Calculated properties

LiAlO$_2$ (P4$_1$2$_1$2) | LDA | longitudinal elastic wave velocity 7.94 km s⁻¹ | shear-wave speed 4.32 km s⁻¹ | Θ$_D$ 661 K [expt.: LiAlO2 (phase not stated): Debye temperature 676 K (calorimetric, low-temperature heat capacity)]
hcp Y | optB86b-vdW | longitudinal elastic wave velocity 3.97 km s⁻¹ | shear-wave speed 2.21 km s⁻¹ | Θ$_D$ 231 K [expt.: longitudinal speed of sound 4280 m/s (α), transverse speed of sound 2420 m/s (α), Debye temperature 256 K (hexagonal, low-temperature value)]
zinc-blende HgSe (F-43m) | PBE | longitudinal elastic wave velocity 2.84 km s⁻¹ | shear-wave speed 1.35 km s⁻¹ | Θ$_D$ 143 K [expt.: Debye temperature 151 K (from elastic constants, 10 MHz pulse-echo elastic constants)]
CoSb$_2$O$_6$ (P4$_2$/mnm) | PBE+U | longitudinal elastic wave velocity 6.69 km s⁻¹ | shear-wave speed 3.68 km s⁻¹ | Θ$_D$ 526 K
pyrochlore KOs$_2$O$_6$ | MS2 | longitudinal elastic wave velocity 6.18 km s⁻¹ | shear-wave speed 3.58 km s⁻¹ | Θ$_D$ 486 K [expt.: Debye temperature 280 K (β-pyrochlore)]
hcp Tm (P63/mmc) | vdW-DF3-opt2 | longitudinal elastic wave velocity 3.08 km s⁻¹ | shear-wave speed 1.82 km s⁻¹ | Θ$_D$ 195 K [expt.: longitudinal speed of sound 3.009 km/s (293 K), transverse speed of sound 1.809 km/s (293 K), Debye temperature 200 K (low-temperature limit)]
C15 ZrZn$_2$ | vdW-DF2 | longitudinal elastic wave velocity 4.61 km s⁻¹ | shear-wave speed 2.55 km s⁻¹ | Θ$_D$ 322 K [expt.: Debye temperature 340 K (single crystal, calorimetric, T^3 term of the specific heat below 7 K)]
BaMn$_2$Sb$_2$ (I4/mmm) | PBE+U | longitudinal elastic wave velocity 3.27 km s⁻¹ | shear-wave speed 1.75 km s⁻¹ | Θ$_D$ 185 K [expt.: Debye temperature 202 K (tetragonal ThCr2Si2-type, calorimetric, heat capacity)]
monoclinic GaTe (C2/m) | PBE | longitudinal elastic wave velocity 1.92 km s⁻¹ | shear-wave speed 1.14 km s⁻¹ | Θ$_D$ 76.0 K [expt.: Debye temperature 158 K (monoclinic)]
zincblende GaP | OFR2 | longitudinal elastic wave velocity 6.25 km s⁻¹ | shear-wave speed 3.62 km s⁻¹ | Θ$_D$ 436 K [expt.: longitudinal speed of sound 6.32 km/s (298 K), transverse speed of sound 3.75 km/s, Debye temperature 456 K (zincblende)]
skutterudite IrSb$_3$ | revPBE+D3 | longitudinal elastic wave velocity 4.59 km s⁻¹ | shear-wave speed 2.62 km s⁻¹ | Θ$_D$ 297 K [expt.: longitudinal speed of sound 4675 m/s (skutterudite, 298 K, ultrasonic), transverse speed of sound 2717 m/s (skutterudite, 298 K, ultrasonic), Debye temperature 303 K (skutterudite)]
GdMnO3 (Pnma) | revPBE+D3 | longitudinal elastic wave velocity 5.72 km s⁻¹ | shear-wave speed 2.86 km s⁻¹ | Θ$_D$ 422 K [expt.: Debye temperature 474 K (orthorhombic, 300 K)]
pyrite-type PtSb$_2$ | r2SCAN+D3 | longitudinal elastic wave velocity 4.54 km s⁻¹ | shear-wave speed 2.61 km s⁻¹ | Θ$_D$ 304 K [expt.: Debye temperature 325 K (single crystal, 300 K, calorimetric, approximate, n-type, n = 2.26e18 cm-3 at 77 K, heat capacity)]
LuCoC2 (Amm2) | rVV10 | longitudinal elastic wave velocity 5.70 km s⁻¹ | shear-wave speed 3.22 km s⁻¹ | Θ$_D$ 465 K [expt.: Debye temperature 444 K (orthorhombic CeNiC2-type, calorimetric, low temperature specific heat)]
CeNi$_2$Al$_3$ (P6/mmm) | BEEF-vdW | longitudinal elastic wave velocity 5.97 km s⁻¹ | shear-wave speed 3.53 km s⁻¹ | Θ$_D$ 458 K
body-centered tetragonal NbO$_2$ (I4$_1$/a) | revTPSS | longitudinal elastic wave velocity 7.55 km s⁻¹ | shear-wave speed 3.74 km s⁻¹ | Θ$_D$ 545 K [expt.: longitudinal speed of sound 7.877 km/s (tetragonal, 298 K, Hill average from single-crystal constants, ultrasonic pulse), transverse speed of sound 4.041 km/s (tetragonal, 296 K, Hill average from single-crystal constants, ultrasonic pulse), Debye temperature 597.1 K (tetragonal, 298 K, from elastic constants, Hill average from single-crystal constants, ultrasonic pulse)]